Ga₆FeY₂ (Fm3̄m, cubic), (111) surface plane, d_slab = 14.8 Å | DFT-HSE06 | calculated band gap 0.0 eV
ZrS2I2 (C2/m) | HISS+SOC | calculated band gap 2.4 eV
B4CO4 (I-4), (110) surface, 8.1 Å film | HISS | calculated band gap 6.5 eV
NaSO4 (P-1) | HISS | calculated band gap 8.1 eV
Ag₂PO₄ (Fddd, orthorhombic), (001) surface plane, d_slab = 14.8 Å | SOGGA | calculated band gap 0.0 eV
MoW₆ (I4/mmm, tetragonal), (100) surface plane, d_slab = 7.9 Å | DFT-r2SCAN | calculated band gap 0.0 eV
Y3Sc7, (100) film, about 8 Å thick ({110} on the underlying cubic axes), with Hf for the outermost Sc | DFT-PBEsol | calculated band gap 0.0 eV
SrCa2O3 (P-3m1), (10-10) surface, 12.0 Å film | sX-LDA | calculated band gap 1.1 eV
Rb2TcBr2I4 (C2/m) | DFT (LDA) | calculated band gap 0.0 eV
HgCd₂Se₂Te (Cm, monoclinic), (010) surface plane, d_slab = 11.0 Å | r2SCAN+D3(BJ)-ATM | calculated band gap 1.3 eV
Ti3TaMn2, (101) film, about 11 Å thick (on the ordered crystal's own axes), with Re for the outermost Mn | DFT-PBEsol | calculated band gap 0.0 eV
InSnCrF6 (P3) | rev-vdW-DF2 | calculated band gap 1.9 eV
Zn₂LaAs₂, (10-11) film, ~10 Å thick, indexed on the ordered crystal's axes | DFT-HSE06 | calculated band gap 0.0 eV
YZnGa3 (I4mm), (100) surface, 6.2 Å film | DFT-PBEsol | calculated band gap 0.0 eV
Ba8SiGeBr8 (P-1) | DFT-HSE06 | calculated band gap 0.9 eV
Y2Ni7 (R-3m) | DFT-r2SCAN | calculated band gap 0.0 eV [experimental value: band gap = 0 eV (a metal, no gap)]
CoRuY₂ (Fm3̄m, cubic), (110) surface plane, d_slab = 7.1 Å | WC | calculated band gap 0.0 eV
Sn₃InSe₄ (P4/mmm, tetragonal), (110) surface plane, d_slab = 8.9 Å | DFT-HSE06 | calculated band gap 0.0 eV
tin diiodide (C2/m, monoclinic), sheet, 1 monolayer | HSE03 | calculated band gap 2.5 eV [experimental value: bulk SnI2 (C2/m): band gap = 2.4 eV]
B-Ta2O5 (C2/c) | MS2 | calculated band gap 3.3 eV [experimental value: Ta2O5 (phase not stated): band gap = 3.85 eV (crystalline)]
PdK₂Te₂ (Immm, orthorhombic), (100) surface plane, d_slab = 12.0 Å | DFT-HSE06 | calculated band gap 0.0 eV
lanthanum indate (P2₁/m, monoclinic), (010) surface plane, d_slab = 8.2 Å | DFT-HSE06 | calculated band gap 4.0 eV
AgAu₄Pd₄ (I4/mmm, tetragonal), (100) surface plane, d_slab = 4.2 Å | DFT-HSE06 | calculated band gap 0.0 eV
tungsten difluoride dioxide (Cc, monoclinic), sheet, 1 monolayer | DFT-HSE06 | calculated band gap 3.5 eV
PbLi₂Na₂Sb₂, (10-11) film, ~8 Å thick, indexed on the ordered crystal's axes | DFT-HSE06 | calculated band gap 0.7 eV
Ga₂V₄BC (Pm, monoclinic) | DFT (LDA) | calculated band gap 0.0 eV
ZnHgMg₂Se₄ (I4̄2m, tetragonal) | DFT-r2SCAN | calculated band gap 1.7 eV
AlGaZn₂La (Imm2, orthorhombic), (100) surface plane, d_slab = 10.5 Å | DFT-HSE06 | calculated band gap 0.0 eV
In2Al6As6BiSb (Cm) | PBEsol0 | calculated band gap 1.2 eV
CuLi₅O₄, (100) film, ~10 Å thick, indexed on the ordered crystal's axes | HISS | calculated band gap 3.3 eV
Sn₂In₃PtY₃, (10-10) film, ca. 13 Å thick, in the ordered crystal's own setting, outermost Sn sites occupied by Ge | HSE12s+SOC | calculated band gap 0.0 eV
La₂Mg₆Ge₃, (10-10) film, ca. 7 Å thick, in the ordered crystal's own setting, outermost Ge sites occupied by Si | DFT-PBEsol | calculated band gap 0.0 eV